First-principles data

AM05 gives Mo<sub>2</sub>IrAl<sub>9</sub> (space group P312) a density of states within about 0.4 eV of the Fermi level of 0.333 states/eV per atom.
r2SCAN predicts that ordered Hf<sub>0.5</sub>Zr<sub>0.5</sub>V<sub>5</sub> (space group C2/m) has a density of states within about 0.4 eV of the Fermi level of 1.565 states/eV per atom.
r2SCAN+SOC gives TiAuAl (space group Cmcm) a density of states within about 0.4 eV of the Fermi level of 0.764 states/eV per atom.
BEEF-vdW gives V<sub>3</sub>ZrS<sub>5</sub>Te<sub>3</sub> (space group P3m1) (on the lattice of Hf3ZrS5Te3) a density of states within about 0.4 eV of the Fermi level of 0.765 states/eV per atom, a spin polarisation near the Fermi level of 72.33 % and a largest spin moment on one atom of 1.509 μB.
revTPSS predicts that Y<sub>6</sub>NbSe<sub>12</sub> (space group R-3) has a density of states within about 0.4 eV of the Fermi level of 0.497 states/eV per atom.
LDA gives AlB2-type MnB2 (space group P6/mmm) (+1.5% uniaxial strain along [1-100], other dimensions held) a density of states within about 0.4 eV of the Fermi level of 0.304 states/eV per atom and a largest spin moment on one atom of 2.221 μB. As measured, unstrained MnB2 (P6/mmm) has an ordered moment of 2.6 μB (powder, for Mn, neutron diffraction).
vdW-DF-C09 gives MgTi<sub>2</sub>O<sub>4</sub> spinel (space group Fd-3m) (+2% uniaxial strain along [001]) a density of states within about 0.4 eV of the Fermi level of 0.595 states/eV per atom, an energy relative to the unstrained cell of 1.621 meV/atom and a uniaxial stress, positive in tension of 2.386 GPa.
HSE03 gives Cs2ZnCl3F2 (space group Amm2) a density of states within about 0.4 eV of the Fermi level of 0.624 states/eV per atom and a highest zone-centre vibration of the computed cell of 396.6 cm⁻¹.
HSE12 predicts that VTaGe<sub>4</sub> (space group P-1) has a density of states within about 0.4 eV of the Fermi level of 0.260 states/eV per atom.
HSE06 predicts that FeAlGe (space group P4/nmm) has a density of states within about 0.4 eV of the Fermi level of 0.324 states/eV per atom.
TM gives Ti2WC2 (space group Cm) a density of states within about 0.4 eV of the Fermi level of 0.318 states/eV per atom.
PBEsol predicts that Zr8Fe3Ni (space group P422) has a density of states within about 0.4 eV of the Fermi level of 1.127 states/eV per atom.
HSE12 gives V (space group Im-3m) a density of states within about 0.4 eV of the Fermi level of 1.160 states/eV per atom.
rSCAN predicts that L10 MnPd (space group P4/mmm) (+1% uniaxial strain along [001]) has a density of states within about 0.4 eV of the Fermi level of 0.337 states/eV per atom and a largest spin moment on one atom of 4.119 μB. As measured, unstrained MnPd (CuAuI type, P4/mmm) has an ordered moment of 4.4 μB (for Mn, 298 K, neutron diffraction).
HISS predicts that TiMnPt<sub>2</sub> (space group I4/mmm) has a density of states within about 0.4 eV of the Fermi level of 0.241 states/eV per atom, a spin polarisation near the Fermi level of -11.77 % and a largest spin moment on one atom of 4.440 μB.
optB86b-vdW predicts that Ti6Nb3NiPd2 (space group Cmmm) (+1.12% shear strain between [100] and [001]) has a density of states within about 0.4 eV of the Fermi level of 1.068 states/eV per atom.